At the r²SCAN level, KCu4In6 (P-6m2) shows a volume of 21 Å³/atom.
At the GGA-PBE level, rhombohedral Ru4SnSi3 (R3, rhombohedral) shows a volume of 15 Å³/atom.
According to optB88-vdW, an ultrathin sheet of SnSSe (uniaxial strain ε_xx = -2.4%, x ∥ shortest lattice vector) has an electron effective mass m* of 0.36 mₑ.
According to LDA, trigonal InGa3Se3S (P3m1, trigonal) has a theoretical lowest direct bandgap of 0.772 eV.
At the r²SCAN level, monoclinic ScB3N4 (Cm, monoclinic) shows a crystallographic density D_x of 3.219 g/cm^3, an average nearest-neighbor distance of 1.550 angstrom, an a of 17.60 angstrom, a unit-cell edge length b of 2.646 angstrom, a c lattice constant of 5.915 angstrom and a β angle of the conventional unit cell of 91.95 degrees.
At the PET-MAD-S 1.6 (machine-learned potential) level, rhombohedral CuAlTe2 (R3m, rhombohedral) shows a volume of 28 Å³/atom.
According to PET-OMAD-S (machine-learned potential), cubic Ca3BaS (Pm-3m, cubic) has a formation energy of -0.7 eV atom⁻¹.
At the SevenNet-l3i5 (machine-learned potential) level, orthorhombic HfCo5NiGe6 (Cmm2, orthorhombic) ([100] axis strained uniaxially by +0.75%) shows an energy relative to the unstrained structure of 0.370 meV/atom and a σ (uniaxial, tension positive) of 1.186 GPa.
At the LAK level, antiperovskite Mn3ZnC (FM state) shows a theoretical band-gap energy of 0.0 eV.
At the GGA-PBEsol level, Hf5SnN6 (C2/m) (+1.2% biaxial strain in the (010) plane) shows an electronic density of states near the Fermi level (within about 0.4 eV) of 0.283 states/eV per atom, an energy relative to the unstrained structure of 4.536 meV/atom and an average in-plane stress (σ_xx + σ_yy)/2 (tensile > 0) of 4.997 GPa.
According to GGA-PBEsol, ZrPtGe (F-43m) (remark: without LO-TO splitting) has an ω_max(Γ) of 213 1/cm.
In the lab, WO2 (P21/c) shows a volume of 11.09 Å³/atom (diffraction). According to LDA, rutile WO2 (P42/mnm) has a volume of 11 Å³/atom.
At the GGA-PBEsol level, tetragonal CsKMgS2 (P-4m2, tetragonal) shows an elastic tensor component C33 of 52.43 GPa, an elastic tensor component C44 of 9.01 GPa and a ν_H of 0.369.
According to SevenNet-l3i5 (machine-learned potential), SmPtSi3 (I4mm) (-1.5% biaxial strain in the (001) plane) has a volume of 18 Å³/atom.
At the GGA-PBE level, tetragonal YAuSb2 (P4/nmm, tetragonal) shows an electronic density of states near the Fermi level (within about 0.2 eV) of 0.321 states/eV per atom.
According to HSE06@PBE, HBr phase III has a theoretical band-gap energy of 5.9 eV.
At the MACE-MPA-0+D3(BJ) (machine-learned potential) level, cubic CdSc2O4 (Fd-3m, cubic) shows a volume of 13 Å³/atom.
At the MACE-MPA-0+D3(BJ) (machine-learned potential) level, LaGaSc2O6 (R3) shows a formation energy of -3.3 eV atom⁻¹.
At the PBE+D3(BJ) level, trigonal InGa3SeS3 (P3m1, trigonal) shows a hole effective mass (harmonic mean over directions) of 0.339 mₑ, an arithmetic mean of the Voigt and Reuss shear moduli of 19.05 GPa, an E_VRH of 47.67 GPa, an elastic tensor component C11 of 94.14 GPa and an elastic tensor component C12 of 25.89 GPa.
According to vdW-DF-cx, B2 VRu has an electronic density of states near the Fermi level (within about 0.2 eV) of 1.577 states/eV per atom, a mean Fermi velocity ⟨v_F⟩ of 3.055 10⁵ m/s, an arithmetic mean of the Voigt and Reuss shear moduli of 77.56 GPa, an E_VRH of 212.3 GPa, an elastic tensor component C11 of 333.7 GPa and an elastic tensor component C12 of 237.8 GPa.
At the SevenNet-l3i5 (machine-learned potential) level, orthorhombic GeSiO4 (Cmmm, orthorhombic) ([100] axis strained uniaxially by +1.2%) shows a volume of 9 Å³/atom.
At the LDA level, LiZr2NiIn (Cmmm) (+1% biaxial strain in the (001) plane, other dimensions held) shows an electronic density of states near the Fermi level (within about 0.2 eV) of 0.829 states/eV per atom, an energy relative to the unstrained structure of 1.783 meV/atom and an average in-plane stress (σ_xx + σ_yy)/2 (tensile > 0) of 1.661 GPa.
At the GGA-PBEsol level, pyrochlore Lu2Ti2O7 ((001)-plane biaxial strain: -2%) shows a volume of 11 Å³/atom.
At the rVV10 level, tetragonal Mn2PdZn (P4/mmm, tetragonal) shows a net magnetization of 0.0 Bohr magnetons per atom.
When Au (Fm-3m) is measured, the volume is 16.96 Å³/atom (diffraction). According to r²SCAN, Au (Fm-3m) has a volume of 18 Å³/atom.
At the PET-OMAD-S+D3(BJ) (machine-learned potential) level, trigonal Bi6Te5Se (P3m1, trigonal) (remark: without LO-TO splitting) shows an ω_max(Γ) of 153 1/cm.
According to GGA-PBE, hexagonal Zr2V3Pb3Si (P-62m, hexagonal) has a net magnetization of 0.0 Bohr magnetons per atom.
According to GGA-PBE, rocksalt HfC (Fm-3m, cubic) ((001)-plane biaxial strain: -2%) has a lowest q = 0 optical phonon frequency ν_opt (minus sign if imaginary) of 394.5 1/cm.
At the rigid-ion Morse (force field) level, monoclinic Zr3GeO8 (P2/m, monoclinic) shows an arithmetic mean of the Voigt and Reuss shear moduli of 119.5 GPa, an E_VRH of 312.0 GPa, a ν_H of 0.305, a longitudinal sound velocity v_l (polycrystalline) of 8.807 km s⁻¹, an isotropic aggregate V_S of 4.661 km s⁻¹ and an elastic Debye temperature θ_D of 678.8 K.
At the r²SCAN level, orthorhombic Fe3PtNi8 (Pmmm, orthorhombic) shows a theoretical band-gap energy of 0.0 eV.
At the GGA-PBE level, trigonal ZrTaTe4 (P-3m1, trigonal) ([11-20] axis strained uniaxially by -1.5%) shows an electronic density of states near the Fermi level (within about 0.2 eV) of 0.550 states/eV per atom.
According to PET-OMat-S (machine-learned potential), Hf2Zr5CN6 (Cm) (+1.2% biaxial strain in the (001) plane) has an energy relative to the unstrained structure of 4.703 meV/atom and an average in-plane stress (σ_xx + σ_yy)/2 (tensile > 0) of 5.109 GPa.